DFT results

InGaPSb (P3m1) | PET-OMAD-S (machine-learned potential) | mean atomic volume: 26.8 Å³ per atom
orthorhombic Ge1 Pd1 Pt1 Si1 (Pmn2_1, orthorhombic), uniaxially strained by -1% along [001] | GGA-PBE | calculated energy band gap: 0.00 eV
1T-ferrous chloride | LDA (VWN) | net magnetization: 0.00 μ_B/atom [experiment: FeCl2 (R-3m): saturation moment per atom 1.467 μB (single crystal, in a saturating field, 4.2 K, saturation magnetisation above the metamagnetic transition)]
Ca2ScNbO6 (P4/mmm), at 4.5 GPa | vdW-DF | calculated direct band gap: 1.267 eV
trigonal S1 Se1 W1 (P-3m1, trigonal), P-3m1 atomic arrangement with 10% mixed pairs | rev-vdW-DF2 | theoretical density: 8.470 g/cm³ | mean NN distance: 2.462 Å
rhombohedral ordered ZnS0.6Se0.4 (R3m, rhombohedral) | GGA-PBEsol | calculated direct band gap: 1.395 eV
wurtzite aluminum antimonide, biaxially strained by +1.5% in the (0001) plane | LDA | calculated energy band gap: 0.69 eV [experiment: unstrained AlSb (zincblende, F-43m): band gap 1.63 eV]
tetragonal Cu1 O2 Sn1 (I4mm, tetragonal) | MACE-MPA-0 (machine-learned potential) | softest optical mode frequency at q = 0 (negative if unstable): 133.2 1/cm
SiSn (Pmma), -1% uniaxial strain along [010] | LDA | calculated energy band gap: 0.00 eV
tetragonal Al2 Ba1 Hf1 O6 (P4/mmm, tetragonal), P = 7.5 GPa | revPBE | effective mass of electrons: 0.53 mₑ
cubic diamond (carbon), biaxially strained by +1% in the (110) plane | PET-OMat-S+D3(BJ) (machine-learned potential) | mean atomic volume: 5.7 Å³ per atom [experiment: unstrained C (Fd-3m): volume 5.67 Å³/atom (293 K, diffraction)]
orthorhombic As2 Ga1 In3 P2 (Pmm2, orthorhombic) | PET-MAD-S 1.6 (machine-learned potential) | mean atomic volume: 25.6 Å³ per atom
rhombohedral N1 Si1 W1 Zr1 (R3m, rhombohedral) | GGA-PBEsol | N(E) within ~0.2 eV of EF: 0.613 states/eV per atom | mean carrier speed at the Fermi energy: 3.549 10⁵ m/s
trigonal selenium (P3_121, trigonal) | r2SCAN+D3(BJ) | calculated direct band gap: 0.728 eV [experiment: smallest direct gap 1.95 eV (at an unstated temperature)]
tetragonal Co2 Mn1 Ni2 Pt2 Ru1 (P4/mmm, tetragonal) | GGA-PBE | net magnetization: 1.12 μ_B/atom
tetragonal Al5 Mg2 (I4/mmm, tetragonal) | SevenNet-l3i5 (machine-learned potential) | compression modulus: 57 GPa
rhombohedral Ni6 Pt1 (R-3m, rhombohedral), FM | GGA-PBE | ΔHf: 0.03 eV/atom
InAs (Pa-3) | RPBE | empirical Vickers hardness estimate: 3.581 GPa | vL (polycrystal): 3.691 km/s | aggregate shear-wave velocity VS: 2.072 km/s | ΘD (elastic): 224.7 K [experiment: InAs (F-43m): Knoop hardness 380 kgf/mm² (25 g load, orientation-dependent), longitudinal speed of sound 4.35 km/s, transverse speed of sound 2.35 km/s; InAs (sphalerite, F-43m): Debye temperature 249 K]
hexagonal zirconium nitride (P6_3/mmc, hexagonal), biaxially strained by -3% in the (0001) plane | GGA-PBEsol | lattice parameter a: 3.070 Å | lattice constant c: 5.533 Å | theoretical density: 7.737 g/cm³ | mean NN distance: 2.248 Å | shortest bond length from Zr to its first coordination sphere: 2.248 Å | longest Zr bond length in the first coordination shell: 2.248 Å [experiment: unstrained ZrN (NaCl type, Fm-3m): density 7.349 g/cm³ (X-ray density)]
orthorhombic Si8 V3 W1 (Immm, orthorhombic) | GGA-PBE | ΔHf: -0.41 eV/atom
layered lithium cobalt oxide (R-3m, rhombohedral) | PBEsol+U | average electronic part of the relative permittivity: 5.935 | zero-frequency electronic refractive index (directional average): 2.436
Pt3S4Se2 (P-3m1) | LDA (remark: doubtful) | N(E) within ~0.2 eV of EF: 0.175 states/eV per atom
HfZr2O6 (P-3m1) | GGA-PBEsol | reciprocal of the direction-averaged inverse hole effective mass: 0.703 mₑ
tetragonal Cl1 Ni2 P1 (P-4m2, tetragonal), biaxially strained by +1% in the (001) plane | GGA-PBE | strain energy: 0.766 meV per atom | mean in-plane stress (negative in compression): 0.924 GPa